| formula | space group | case | functional | remark | result | experiment |
|---|---|---|---|---|---|---|
| Pb2MoWO8 | I-4 | neutral Pb vacancy (site 2 of 2), 24-atom cell, from the pure elements | PET-OMAD-S (machine-learned potential) | - | formation energy E_f 5.10 eV | - |
| TiMoPt2Ni2 (010) surface | #8 | 8.2 Å film | r²SCAN | doubtful: it includes the strain energy of another functional's geometry | surface formation energy 2.46 J m⁻² | - |
| half-Heusler YAuSn | F-43m | neutral Y-on-Au antisite, 24-atom cell, from the pure elements | PBEsol | doubtful | formation energy E_f 4.37 eV | - |
| TaW | - | thin (010)-oriented layer, about 12 Å thick ({110} on the underlying cubic axes), with Ti for the outermost Ta | LDA | - | density of states N(E) averaged over approximately EF ± 0.2 eV 1.162 states/eV per atom; maximum spin magnetic moment on a single atom 0.000 Bohr magnetons | - |
| ordered W0.5Mo0.5Ge0.5Si1.5 | #38 | - | SevenNet-l3i5 (machine-learned potential) | - | E_f -0.32 eV atom⁻¹ | - |
| KCdSb (100) surface | #129 | 4.8 Å film | PBEsol | - | ionization potential 2.94 eV | - |
| MoO3 | #129 | - | PBEsol | - | V/N 14.1 Å³ per atom | MoO3 (Pnma): volume = 12.68 Å³/atom (293 K, diffraction) |
| LuScSi2O7 | #5 | - | SevenNet-l3i5 (machine-learned potential) | - | V/N 12.2 Å³ per atom | - |
| Si2CGe | #156 | Sn substituting for Ge, 1 in 9 | LAK | - | density of states N(E) averaged over approximately EF ± 0.4 eV 0.179 states/eV per atom | - |
| HfTiO4 | P21 | (100) surface, 9.9 Å film | HSE06 | - | calculated minimum vertical band gap 3.874 eV | - |
| ordered ScZnAl0.5In0.5O4 | #8 | - | mBJ | doubtful | directionally averaged hole effective mass (harmonic mean) 1.803 m₀ | - |
| Fe2P-type BaCl2 (10-10) surface | - | 13.8 Å film | PBE0@PBE | - | ionization potential 8.23 eV | - |
| Hf3VSe8 | - | As substituting for Se (next to 3 Hf) in a sheet, 12.5% As | r²SCAN | - | density of states N(E) averaged over approximately EF ± 0.4 eV 0.363 states/eV per atom; spin polarisation of the electronic states near the Fermi level 37.77 %; net spin magnetization integrated over the cell 1.01 Bohr magnetons; maximum spin magnetic moment on a single atom 1.349 Bohr magnetons | - |
| HfSSe | #160 | Br substituting for Se (site 2 of 2), 1 in 8 | PBE | - | ΔE_sub -0.13 eV | - |
| ordered Hf0.5Ti0.5C | #123 | - | PBEsol | - | lattice parameter along the a axis 3.164 Å; c 4.459 Å | - |
| W4S3O5 | - | neutral missing O atom (site 3 of 4) in a sheet, 36-atom cell | r²SCAN | doubtful | E_vac − E_CBM 4.34 eV | - |